DFT results

When hexagonal Zr$_{2}$SBr$_{2}$ (#194) is calculated with r2SCAN with spin-orbit coupling, the r2SCAN+SOC band gap is 0.00 eV. When Lu2Zn2O5 (I-42d) is calculated with r²SCAN, the volume per atom is 13 Å3/atom. We ran r2SCAN+U on monoclinic La$_{2}$Cu$_{2}$Tc$_{3}$O$_{10}$(100) (#14) and found that its surface energy γ is 0.6 J m⁻². We ran r2SCAN+rVV10 on hexagonal LaAuS (#194) and found that its net magnetic moment μ is 0.0 μ_B/atom. When orthorhombic Y$_{5}$Pt$_{3}$ (#38) (non-spin-polarized) is calculated with r²SCAN, the heat of formation is -0.9 eV/atom. When orthorhombic ZrTa$_{3}$B$_{6}$ (#38) is calculated with the RPA on the bulk modulus (on r2SCAN's orbitals), the RPA bulk modulus is 290 GPa. When monoclinic La$_{2}$Co$_{3}$O$_{7}$(111) (#4) is calculated with r²SCAN, the surface energy γ is 0.9 J m⁻². When ReN (P63/mmc) is calculated with HSE, the computed energy gap is 0.0 eV. We ran r²SCAN on tetragonal TiFe$_{2}$ (#139) and found that its modulus of rigidity (G) is 42 GPa and its elastic modulus (E) is 114 GPa. When Mn3AgAsTe2 (Imm2) is calculated with the RPA on the spins' coupling (on r2SCAN+U's orbitals), the RPA energy difference ΔE = E(AFM) − E(FM) is -221 meV per magnetic atom. We ran r²SCAN on monoclinic ZrRuO$_{4}$ (#10) and found that its ρ$_{calc}$ is 6.10 g/cm³, its signed distance to the hull of all other phases (positive above) is 54 meV/atom, its E$_{coh}$ per atom is 6.30 eV/atom and its DOS at the Fermi level is 0.20 per eV per atom. We ran r²SCAN on LaGe3N5 (P212121) and found that its computed energy gap is 3.1 eV. We ran r²SCAN on orthorhombic AlMo$_{3}$N$_{5}$ (#29) and found that its volume per atom is 10 Å3/atom. When triclinic AuNbSe$_{4}$ (#2) is calculated with r2SCAN+rVV10, the heat of formation is -0.5 eV/atom. When Ti3NbAs5 (Cm) is calculated with r2SCAN+rVV10, the volume per atom is 18 Å3/atom. When orthorhombic La$_{2}$AlN$_{3}$ (#62) is calculated with r²SCAN, the ρ$_{calc}$ is 6.37 g/cm³ and the E$_{coh}$ per atom is 5.81 eV/atom. When monoclinic Sr$_{6}$(O$_{2}$)$_{7}$ (#11) is calculated with r²SCAN, the net magnetic moment μ is 0.0 μ_B/atom. We ran r²SCAN on orthorhombic Bi$_{2}$UO$_{6}$ (#29) and found that its net magnetic moment μ is 0.0 μ_B/atom. When tetragonal Zn$_{2}$BeO$_{3}$ (#136) is calculated with r²SCAN, the net magnetic moment μ is 0.0 μ_B/atom. When tetragonal Ni$_{2}$HfO$_{4}$ (#141) is calculated with r2SCAN+U, the net magnetic moment μ is 0.6 μ_B/atom. As measured, ThC (Fm-3m) has a formation enthalpy of -123.8 kJ/mol (298 K, standard enthalpy of formation). We ran r²SCAN on ThC (P63/mmc) and found that its heat of formation is -0.1 eV/atom. When orthorhombic Mn$_{2}$PdPt (#65) is calculated with r²SCAN, the compression modulus is 163 GPa. We ran r2SCAN+rVV10 on AlSn2Bi (P-3) and found that its heat of formation is 0.0 eV/atom. When monoclinic ZrAs$_{2}$O$_{5}$ (#15) is calculated with r2SCAN+rVV10, the heat of formation is -2.1 eV/atom.